Crystal	Space group	System	Method	Remark	Result	lab value
GaNbO4	I-4m2	(100) surface, 5.7 Å film	BLYP	-	ionisation energy 6.23 eV	-
FeTeS (010)	P2$_{1}$/c, #14	film 5.9 angstroms in thickness	GGA-PBE	doubtful	EA 4.51 eV	-
AgInTe$_{2}$	I$\bar{4}$2d, #122	-	AM05	doubtful: it includes the strain energy of another functional's geometry	E$_{f}$ -0.23 eV/atom	formation enthalpy -123 kJ/mol
K$_{2}$S$_{3}$ (100)	Cmc2$_{1}$, #36	film 11.0 angstroms in thickness	GGA-PBE	-	EA 3.35 eV	-
BaCl2	-	(001) film, about 9 Å thick, with I for the outermost Cl	r²SCAN+D4	-	EA 1.94 eV	-
PbBi	P4/mmm, #123	-	GGA-PBE	-	volume 32.3 A^3/atom	-
CdTe (110)	-	film 4.7 angstroms in thickness	LAK	-	ionisation energy 5.58 eV	ionisation energy 5.78 eV ((110) face, photothreshold)
ordered W$_{0.75}$Mo$_{0.25}$Si$_{2}$	P2/m, #10	-	GGA-PBE	-	average DOS within approximately ±0.4 eV of the Fermi level 0.134 states/eV per atom	-
Mg$_{2}$LaTe$_{3}$F	P$\bar{6}$m2, #187	neutral vacant magnesium site (Va$_{\mathrm{Mg}}$), (0001) biaxial strain ε = +1.6% (indexed on the ordered crystal's axes), 28 atoms per cell, elemental reference states	SevenNet-l3i5 (machine-learned potential)	-	defect formation enthalpy ΔH$_{f}$ 2.16 eV	-
PtNi3	Cmmm	Cu substituting for Ni (next to 8 Ni and 4 Pt), 16.7% Cu	GGA-PBEsol	-	average DOS within approximately ±0.4 eV of the Fermi level 1.414 states/eV per atom; spin polarization ratio near the Fermi energy -46.31 %; highest spin magnetic moment among all atomic sites 0.728 μ_B	-
Cd$_{7}$Ag	Fm$\bar{3}$m, #225	-	GGA-PBEsol	-	calculated energy band gap 0.00 eV	-
SnGeO4	Immm	-	HSE	-	calculated energy band gap 2.48 eV	-
Co	-	(111)-oriented slab, roughly 14 Å in thickness, outermost Co sites occupied by Pt	PW91	-	average DOS within approximately ±0.2 eV of the Fermi level 1.041 states/eV per atom; spin polarization ratio near the Fermi energy -68.79 %; highest spin magnetic moment among all atomic sites 1.830 μ_B	-
ordered Rb$_{3}$P$_{0.5}$As$_{0.5}$	P$\bar{6}$m2, #187	neutral vacant rubidium site (Va$_{\mathrm{Rb}}$) (next to 3 As, 1 P and 7 Rb), simulation box of 24 atoms	GGA-PBE	-	average outward movement of the atoms coordinating the defect site -0.207 Å; largest displacement of a host atom 0.758 Å	-
Bi2Sb2Te5Se	P1	neutral Bi vacancy (next to 2 Se and 4 Te), 30-atom cell, from the pure elements	GGA-PBEsol	doubtful: it includes the strain energy of another functional's geometry	defect formation enthalpy ΔH$_{f}$ 2.59 eV	-
K$_{2}$PtC$_{2}$ (11$\bar{2}$0)	P$\bar{3}$m1, #164	film 5.1 angstroms in thickness	MACE-MPA-0 (machine-learned potential)	-	surface energy σ 0.22 J/m^2	-
Mg$_{2}$GeSiN$_{4}$	Pc, #7	-	LAK	-	calculated widest DOS gap near the Fermi level E$_{F}$ 4.358 eV; calculated HOMO-LUMO energy gap ΔE$_{HL}$ 4.358 eV	-
ordered Zr$_{0.5}$Ti$_{0.5}$O$_{2}$ (110)	Pmc2$_{1}$, #26	film 3.6 angstroms in thickness	GGA-PBE	-	nearest-neighbor distance averaged over all atoms 1.886 Å; z$_{max}$ − z$_{min}$ of the slab's atomic positions 2.528 Å; shortest nearest-neighbor distance 1.844 Å	-
GaAl3O6	R3	neutral Al vacancy (site 2 of 3), 40-atom cell, from the pure elements	MACE-MPA-0+D3(BJ) (machine-learned potential)	-	defect formation enthalpy ΔH$_{f}$ 12.40 eV	-
ordered Ge$_{0.25}$Si$_{0.75}$	P$\bar{6}$m2, #187	indium-on-silicon substitution (In$_{\mathrm{Si}}$) (next to 1 Ge and 3 Si), substitution level 1/24	GGA-PBEsol	-	ΔE$_{sub}$ 1.01 eV	-
Ti2CN	R-3m	(10-10) surface, 3.5 Å film	rev-vdW-DF2	-	E$_{vac}$ − E$_{F}$ 3.53 eV	-
alpha-quartz SiO2	P3121	(0001) surface, 5.4 Å film	GGA-PBEsol	-	nearest-neighbor distance averaged over all atoms 1.576 Å; z$_{max}$ − z$_{min}$ of the slab's atomic positions 4.482 Å; shortest nearest-neighbor distance 1.521 Å	-
α-GeTe	R3m	-	GGA-PBEsol	-	calculated E$_{g}$ (direct) 0.699 eV	-
In$_{2}$AlN$_{3}$	Imm2, #44	neutral antisite aluminum on the indium sublattice (Al$_{\mathrm{In}}$), 30-atom cell, chemical potentials of the pure elements	PET-OMAD-S (machine-learned potential)	-	defect formation enthalpy ΔH$_{f}$ -2.67 eV	-
spinel ZnCo$_{2}$S$_{4}$	-	-	revPBE	-	calculated widest DOS gap near the Fermi level E$_{F}$ 0.619 eV; calculated HOMO-LUMO energy gap ΔE$_{HL}$ 0.619 eV	-
Sn$_{2}$Ge$_{2}$C (010)	Cm, #8	film 3.9 angstroms in thickness	PBEsol+D3(BJ)	-	ionisation energy 4.50 eV	-
Li$_{2}$TaNbO$_{6}$	R3, #146	-	GGA-PBEsol	-	calculated widest DOS gap near the Fermi level E$_{F}$ 3.479 eV; calculated HOMO-LUMO energy gap ΔE$_{HL}$ 3.479 eV	-
MgCd$_{2}$Zn$_{2}$Te$_{5}$ (11$\bar{2}$0)	R3m, #160	film 4.5 angstroms in thickness	LDA	doubtful: it includes the strain energy of another functional's geometry	surface energy σ 0.38 J/m^2	-
WSiC$_{2}$	P3m1, #156	neutral vacant carbon site (Va$_{\mathrm{C}}$) (next to 4 W), simulation box of 32 atoms	PW91	-	average DOS within approximately ±0.4 eV of the Fermi level 0.298 states/eV per atom	-
Ga$_{2}$Ge$_{2}$O$_{7}$ (001)	C2/c, #15	film 9.3 angstroms in thickness	GGA-PBE	-	surface energy σ 0.82 J/m^2	-
4H-Ge	-	-	r²SCAN	-	volume 22.8 A^3/atom	Ge (Fd-3m): volume 22.64 Å³/atom (298 K, diffraction)
ordered Mg$_{0.5}$Zn$_{0.5}$O (010)	Cmmm, #65	film 3.9 angstroms in thickness	PBE+D3	-	surface energy σ 3.50 J/m^2	-